Computed values

1. RuCuAl12 (Amm2), at 5 GPa: PET-OMat-S (machine-learned potential) (remark: without LO-TO splitting) highest phonon wavenumber at q = 0 (without LO–TO splitting) 447 cm^-1
2. MgFeCr4O8 (Imm2): PBEsol net spin moment 0.29 Bohr magnetons per atom
3. beta-InSe (P6_3/mmc): PET-OMat-S+D3(BJ) (machine-learned potential) modulus of rigidity (Hill average) 14.26 GPa, Young's modulus E in the Hill approximation 36.53 GPa, single-crystal elastic constant C11 61.25 GPa, single-crystal elastic constant C12 22.18 GPa, single-crystal elastic constant C13 13.06 GPa, single-crystal elastic constant C33 39.57 GPa
4. BiSbSTe2 (R3m), (0001) in-plane biaxial strain of -2.4%: PBE+D3(BJ) εzz (z normal to the (0001) plane) 2.591 %
5. TiPtSiGe (Pmn21), +3% uniaxial strain along [100], other dimensions held: SCAN (remark: doubtful: the average over energy may be far from the value at the Fermi level itself, and can even change the other way) DOS within ~0.2 eV of EF 0.347 states/eV per atom
6. AlInN2 (Cm), -0.75% biaxial strain in the (001) plane: r2SCAN calculated lowest direct bandgap 1.623 eV [expt.: Al0.5In0.5N (alloy, wurtzite, P63mc): optical gap 2.56 eV (film, sputtered on sapphire, degenerate n-type 10^20-10^21 cm-3, Burstein-Moss shifted)]
7. In3AlGa2Se6, sheet, +2.4% biaxial strain in its plane: PBEsol (remark: doubtful) IP 5.99 eV
8. 4H-SiC (P63mc), at 10 GPa: r2SCAN average volume per atom 9.9 Å³ per atom [expt.: SiC (24-layer polytype, R3m) at ambient pressure: volume 10.37 Å³/atom (diffraction)]
9. Zn3S2Se (P3m1), +3.6% biaxial strain in the (0001) plane: PBEsol lowest optical-branch frequency at the BZ center (negative for an imaginary mode) 42.82 cm^-1, direction-averaged optical dielectric constant 6.653, directionally averaged long-wavelength refractive index 2.579
10. WMoTe4, sheet: PBE E_f -0.08 eV atom⁻¹
11. CoNi3Ge2Si2 (Pm), (010) in-plane biaxial strain of +0.8%: PET-OMat-S (machine-learned potential) average volume per atom 12.8 Å³ per atom
12. NaSbO3 (P4/mbm): PBEsol static dielectric constant 16.9
13. MgB2ZrO6 (R-3), (0001) in-plane biaxial strain of -0.75%: PBEsol hole effective mass (harmonic mean over directions) 2.268 m0, total energy per atom referenced to zero strain 1.299 meV atom⁻¹, direction-averaged in-plane stress σip (positive for tension) -2.526 GPa
14. ZrRuGe2Si2 (C2), -2% [010] uniaxial strain: PBEsol average volume per atom 15.0 Å³ per atom
15. SnGe2O6 (C2), (001) in-plane biaxial strain of +1.2%: PBE calculated energy band gap 2.49 eV
16. KCuH2O2 (C2): PBEsol+D3(BJ) E_f -1.00 eV atom⁻¹